Simulation summary

Formula, Symmetry, System, Theory, Remark, Calculated Eg [eV], experimental value
Zr3Co2Cu intermetallic, P4/mmm, "(110) facet, slab thickness = 6.7 Å", GGA-PBEsol, -, 0.00, -
Nb2IrS6, C2/m, "sheet, 2 layers", r²SCAN+D3(BJ), -, 0.00, -
CoAlCl6 (cobalt aluminum chloride), C2, "isolated sheet, 1-layer", GW (G0W0@r²SCAN), -, 4.87, -
Mo5Ag, C2/m, -, HSE06 hybrid DFT, -, 0.00, -
LiTaCoGa intermetallic, F-43m, -, r2SCAN meta-GGA, -, 1.23, -
Zr2TaSi2 (zirconium tantalum silicide), P4/mbm, -, LDA (VWN), -, 0.00, -
MgRuGa intermetallic, I4mm, "(110) facet, slab thickness = 13.5 Å", GGA-PBEsol, -, 0.00, -
Ta4FeRh intermetallic, -, "(101)-oriented film, with a thickness of about 8 Å", SG4, -, 0.00, -
SrSiO3, Pna21, -, optB86b-vdW, -, 4.34, -
K2NaIrH6 (potassium sodium iridium hydride), Fm-3m, "(110) facet, slab thickness = 8.5 Å", HISS, -, 3.55, -
Sc2Pd2Ge3, Cmcm, "(110) surface, 7.8 Å film", HSE06 hybrid DFT, -, 0.00, -
PdCu8, I4/mmm, -, HSE06 hybrid DFT, -, 0.00, -
InSbTe3, Pnma, "isolated sheet, 4-layer-thick film", HISS, -, 1.05, -
TiMnSb (titanium manganese antimonide), P63/mmc, "(11-20) facet, slab thickness = 6.7 Å", GGA-PBEsol, doubtful, 0.00, -
Ga5N2P2Sb(11-20) surface, R3m, slab thickness = 3.6 Å, HISS+SOC, -, 2.73, -
Sb3AsTe3, Pm, -, rev-vdW-DF2, -, 0.00, -
ZnCdSi2As4, C2, -, PBE0, -, 2.29, -
Cd2HgZnS4 (cadmium mercury zinc sulfide), I-42m, -, GGA-PBEsol, -, 0.75, -
Sc3Ru3Ge2Si(10-10) surface, P-62m, slab thickness = 12.0 Å, HSE06 hybrid DFT, -, 0.00, -
NbCu2 intermetallic, P6/mmm, "(10-10) facet, slab thickness = 11.0 Å", HISS, -, 0.00, -
Sc3O (scandium oxide), R-3c, "(10-10) facet, slab thickness = 4.8 Å", GGA-PBEsol, -, 0.00, -
Be2HgZnS4 (beryllium mercury zinc sulfide), Cm, "(010) facet, slab thickness = 3.7 Å", HSEsol, -, 4.02, -
ZrS2 (zirconium sulfide), Fd-3m, "(001) facet, slab thickness = 5.1 Å", r2SCAN meta-GGA, -, 1.66, "bulk ZrS2 (P-3m1): band gap 1.78 eV (single crystal, optical absorption)"
UN2, Fm-3m, -, LDA (VWN)+SOC, -, 0.52, -